DFT results

cubic U (uranium metal) in Im3̄m, #229 by PET-OMat-S (machine-learned potential) → V/N 20 A^3/atom; vs experiment: volume 22.22 Å³/atom (diffraction)
rhombohedral Pb₃SiC₆ in R3m, #160 by BEEF-vdW → V/N 16 A^3/atom
hexagonal InNi₂ in P6₃/mmc, #194 by mBEEF → calculated bandgap 0.0 eV
monoclinic AgTeO₃ in P2₁/m, #11 by PBEsol+D3(BJ) (remark: doubtful: it includes the strain energy of another functional's geometry) → formation energy from the elements -0.8 eV atom⁻¹